First-principles data

Formula  Space group  Case  Functional  Average volume per atom [Å³/atom]  measured
HfTiGe2Si2  C2  +1.6% uniaxial strain along [001]  SevenNet-0 (machine-learned potential)  16  -
orthorhombic Ba3O9SnTi2  Cmmm, No. 65  external pressure of 10 GPa  r2SCAN meta-GGA  13  -
cubic S (sulfur)  Pm-3m, No. 221  -  r2SCAN meta-GGA  17  S (Fddd): volume 25.76 Å³/atom (298 K, diffraction)
GeC  Cm  +1.2% uniaxial strain along [010]  DFT (PBEsol)  12  -